Computed values

r²SCAN run on GeZn4O5 (R3m) finished: calculated band-gap energy = 0.74 eV
DFT-LDA run on BiI3, freestanding sheet finished: calculated band-gap energy = 2.47 eV
HSEsol run on rutile TiO2 (P42/mnm), +1.5% biaxial strain in the (001) plane, other dimensions held finished: calculated band-gap energy = 3.34 eV; vs expt.: unstrained TiO2 (rutile, P42/mnm): band gap 3.0 eV
HSE run on GeSb2S4, freestanding sheet, -1.2% uniaxial strain in its plane, at right angles to a shortest lattice vector (remark: doubtful: the step to a band edge, which was taken from another method's bands, may not hold here) finished: calculated band-gap energy = 0.41 eV
GGA-PBEsol run on Sc2BiFeO6 (R3) finished: calculated band-gap energy = 0.85 eV
GGA-PBE run on MgBeCl4, freestanding sheet finished: calculated band-gap energy = 5.87 eV
GGA-PBE run on Pb2SSe (R-3m) finished: calculated band-gap energy = 0.40 eV; vs expt.: PbS0.5Se0.5 (alloy, Fm-3m): band gap 0.33 eV (300 K)
HSE run on rock salt ScN, +1% uniaxial strain along [001] (remark: doubtful: the step to a band edge, which was taken from another method's bands, may not hold here) finished: calculated band-gap energy = 0.94 eV; vs expt.: unstrained ScN (Fm-3m): band gap 0.9 eV
rev-vdW-DF2 run on ReSSe (P63mc), at 3 GPa finished: calculated band-gap energy = 0.00 eV; vs expt.: ReSSe (alloy, P-1) at ambient pressure: optical gap 1.39 eV (exciton peak in optical absorption)
GGA-PBEsol run on Re3Fe3Pd2 (Amm2) finished: calculated band-gap energy = 0.00 eV
B3LYP run on Hf2SnO6 (P-3m1), at 10 GPa finished: calculated band-gap energy = 4.89 eV
DFT-LDA run on WTaSe3Te (P3m1), -1.6% uniaxial strain along [11-20] finished: calculated band-gap energy = 0.00 eV